Computed values

Within r2SCAN meta-GGA, a (1 0 0)-oriented surface of Pb₁₉SnO₂₀ (P4, #75) (remark: perhaps lowered by a distortion) is found to have a surface energy of 0.53 J m-2.

Within r2SCAN meta-GGA, Ni₈GaAl (P4/mmm, #123) is found to have a B0 of 205 GPa.

Within r2SCAN meta-GGA, NbOs (P4/mmm, #123) is found to have a modulus of rigidity of 82 GPa and a Young's modulus of 224 GPa.

Within DFT (PBEsol), Sc11Tl2B20 (P-6m2) is found to have a ρ(300 K) of 13.6 μΩ-cm.

Within r2SCAN meta-GGA, Sc₉V₆C₁₄ (C2/m, #12) is found to have a B0 of 185 GPa.

Cu₄GeSe₄ (R3m, #160) was studied in r2SCAN meta-GGA, where its modulus of rigidity equals 24 GPa and its Young's modulus equals 62 GPa.

Within r2SCAN+U, BaY₂MnO₅ (Pnma, #62) is found to have a B0 of 132 GPa.

A (01-12)-oriented surface of Lu₂C (P-3m1, #164) was studied in r2SCAN meta-GGA, where its surface energy equals 1.12 J m-2.

ScAsTe (P2₁3, #198) was studied in r2SCAN meta-GGA, where its mass density equals 5.15 g/cm^3, its formation energy ΔEcp relative to the most competing phases equals 192 meV/atom and its cohesive energy per atom equals 4.01 eV per atom.

Within r2SCAN+rVV10, Sr₂IrSi (R3m, #160) is found to have a heat of formation of -0.59 eV per atom.

Within r2SCAN meta-GGA, YAG (Y3Al5O12) (Ia-3d) is found to have a modulus of rigidity of 113 GPa and a Young's modulus of 283 GPa. Experiment gives Y3Al5O12 (Ia-3d) a shear modulus of 115.7 GPa (ceramic) and a Young's modulus of 282 GPa.

Within r2SCAN meta-GGA, beryllium sulphide (Pc, #7) is found to have a volume per atom of 15.3 Å3/atom.

A (1 0 3)-oriented surface of Ru₂Ta₃O₁₀ (P4₂/mnm, #136) was studied in r2SCAN meta-GGA, where its surface energy equals 1.31 J m-2.

Within r2SCAN meta-GGA, a (2 2 1)-oriented surface of Ca₂GaSb(BO₃)₄ (P-1, #2) (on: cation) (remark: with the H2O split) is found to have a cation-site H₂O adsorption energy of -2.09 eV and a cation-site adsorption energy of H₂O relative to that of NH₃ of -0.25 eV.

A (1 0 0)-oriented surface of lithium gallium oxide (I4₁/amd, #141) was studied in r2SCAN meta-GGA, where its surface energy equals 0.84 J m-2.

CuAlGe₂P₄ (Pc, #7) was studied in r2SCAN meta-GGA, where its heat of formation equals -0.28 eV per atom.